First-principles data

Task: estimate the r²SCAN result for Ag2PdH4 in I4/mmm (remark: doubtful: it includes the strain energy of another functional's geometry).
Answer: enthalpy of formation 0.2 eV atom⁻¹

Task: estimate the PET-MAD-S 1.6+D3(BJ) (machine-learned potential) result for YAlN2 in P4/mmm, no. 123.
Answer: lowest Γ-point phonon frequency excluding acoustic modes (imaginary reported as negative) -322.0 cm⁻¹

Q: What does HSE06 give for Li4MnCo3O8 in P2/m, no. 10?
A: The largest atomic spin magnetic moment is 2.705 Bohr magnetons.

Task: estimate the GGA-PBE result for RhCoPd2 in C2/m, no. 12.
Answer: V/N 14 Å³/atom

Task: estimate the GGA-PBEsol result for FeSe in P6_3/mmc, no. 194 (-1.5% uniaxial deformation along [1-100]).
Answer: mean strain normal to the load axis 0.500 %

Task: estimate the GGA-PBE result for Ti2PtPdSi4 in Pm, no. 6 (-2% uniaxial deformation along [010]).
Answer: theoretical band gap E_g 0.0 eV

Q: What does GGA-PBE give for TiPtS2Se2 in P-3m1, no. 164 (remark: doubtful)?
A: The D(E) averaged from about 0.2 eV below to about 0.2 eV above E_F is 0.321 states/eV per atom.

Q: What does LDA give for SnSb7 in R3m?
A: The V/N is 29 Å³/atom.

Q: What does r²SCAN give for Cu in Fm-3m?
A: The D(E) averaged from about 0.2 eV below to about 0.2 eV above E_F is 0.276 states/eV per atom and the Fermi velocity averaged over the Fermi surface is 11.80 10⁵ m/s.

Task: estimate the AM05 result for TiAu in Pm-3m, no. 221 (lattice parameters set to TiPd values).
Answer: magnetization M 0.1 Bohr magnetons per atom

Q: What does non-SCC DFTB (tight binding) give for w-BN in P6_3mc, no. 186 (+2.4% (0001) biaxial strain)?
A: The V/N is 7 Å³/atom.
When unstrained BN (F-43m) is measured, the volume is 5.91 Å³/atom (diffraction).

Task: estimate the GGA-PBE result for FeCo2Ni in P4/mmm.
Answer: V/N 11 Å³/atom